Task: estimate the PBEsol result for a nanosheet of NiO (with the lattice vectors of SnO) (remark: doubtful).
Answer: magnetic moment 0.35 μB per atom

Task: estimate the PBEsol result for cubic BaFeO<sub>3</sub>.
Answer: magnetic moment 0.70 μB per atom
In experiments on it, the saturation moment per atom is 0.7 μB (cubic perovskite, powder, in a saturating field, magnetisation).

Task: estimate the LDA result for B2 CoTi in Pm-3m.
Answer: magnetic moment 0.00 μB per atom

Task: estimate the revTPSS result for BaMn<sub>2</sub>Sb<sub>2</sub> in I4/mmm.
Answer: magnetic moment 0.00 μB per atom

Q: What does r²SCAN give for Mn3IrP in P-4m2?
A: The magnetic moment is 0.00 μB per atom.

Q: What does PBE give for VB<sub>2</sub>C<sub>2</sub> in Pbam?
A: The magnetic moment is 0.00 μB per atom.

Task: estimate the PBE+U result for MnIn2O4 in Fd-3m (+1.5% biaxial strain in the (001) plane, other dimensions held).
Answer: magnetic moment 0.00 μB per atom

Task: estimate the r²SCAN result for Sr2IrO2S2 in I4/mmm.
Answer: magnetic moment 0.14 μB per atom

Task: estimate the PW91 result for CrVO4-type PVO<sub>4</sub> in Cmcm (uniaxially strained by -3.6% along [100]) (remark: not the ground state).
Answer: magnetic moment 0.33 μB per atom

Q: What does PBE give for a nanosheet of SnGeRhVTe<sub>6</sub>?
A: The magnetic moment is 0.20 μB per atom.

Task: estimate the LDA result for antiperovskite Fe<sub>3</sub>ZnC (biaxial ε<sub>∥</sub> = -0.8%, (001) plane).
Answer: magnetic moment 0.82 μB per atom

Task: estimate the PBE result for AuCu<sub>2</sub>Co in F-43m.
Answer: magnetic moment 0.44 μB per atom

Task: estimate the PBEsol result for Fe<sub>3</sub>CoB<sub>4</sub> in C222<sub>1</sub>.
Answer: magnetic moment 0.52 μB per atom

Task: estimate the r²SCAN result for Mn<sub>2</sub>Ir<sub>4</sub>HgGe in R-3m (biaxial ε<sub>∥</sub> = -3%, (0001) plane).
Answer: magnetic moment 1.04 μB per atom

Task: estimate the PBE+U result for Ba<sub>3</sub>LuV<sub>4</sub>O<sub>12</sub> in R-3m.
Answer: magnetic moment 0.05 μB per atom

Task: estimate the r2SCAN+rVV10 result for Rh<sub>2</sub>CoPtAl<sub>4</sub> in P4/mmm.
Answer: magnetic moment 0.11 μB per atom

Task: estimate the PBE+U result for CaFeF5 in P21/c.
Answer: magnetic moment 0.00 μB per atom

Q: What does r²SCAN give for Na<sub>2</sub>MnCoAs<sub>2</sub> in P-4m2?
A: The magnetic moment is 0.80 μB per atom.

Task: estimate the LDA result for RhCo<sub>2</sub> in C2/m.
Answer: magnetic moment 1.23 μB per atom

Task: estimate the PBEsol result for MgCd<sub>2</sub>CoO<sub>4</sub> in Cm.
Answer: magnetic moment 0.00 μB per atom

Q: What does r²SCAN give for RuFe6 in C2/m (+3% uniaxial strain along [010])?
A: The magnetic moment is 2.35 μB per atom.

Task: estimate the SCAN result for Rb2Cu2Cl3Br3 in Cm (on the lattice of Cs2Cu2Cl3Br3).
Answer: magnetic moment 0.20 μB per atom

Q: What does PBE give for CrAs in P63/mmc?
A: The magnetic moment is 1.22 μB per atom.
As measured, CrAs (zincblende, F-43m) has a saturation moment per atom of 1.5 μB (film, 300 K, epitaxial on GaAs(001), field in plane, SQUID magnetometry).

Task: estimate the r²SCAN result for CsCl-type CoSi in Pm-3m.
Answer: magnetic moment 0.45 μB per atom

Q: What does PBEsol give for Ta<sub>4</sub>CrC<sub>5</sub> in R-3m (biaxial ε<sub>∥</sub> = -1%, (10-10) plane)?
A: The magnetic moment is 0.16 μB per atom.

Task: estimate the r²SCAN result for LiCrS<sub>2</sub> in C2/m (biaxial ε<sub>∥</sub> = -0.8%, (001) plane).
Answer: magnetic moment 0.00 μB per atom

Task: estimate the r²SCAN result for CaMnSiO<sub>5</sub> in C2/c.
Answer: magnetic moment 0.37 μB per atom

Task: estimate the r²SCAN result for Ba<sub>2</sub>LuVO<sub>6</sub> in Fm-3m.
Answer: magnetic moment 0.00 μB per atom

Task: estimate the r2SCAN+rVV10 result for MnNiCl<sub>2</sub>I<sub>2</sub> in Cm.
Answer: magnetic moment 1.17 μB per atom

Q: What does optB88-vdW give for SrAgMnAs<sub>2</sub> in I-4m2 (with the lattice vectors of SrCuMnAs<sub>2</sub>)?
A: The magnetic moment is 0.79 μB per atom.

Task: estimate the r²SCAN result for CaCrSnO<sub>5</sub> in C2/c.
Answer: magnetic moment 0.25 μB per atom

Q: What does PBE+U give for CaNiP2O7 in P-1?
A: The magnetic moment is 0.18 μB per atom.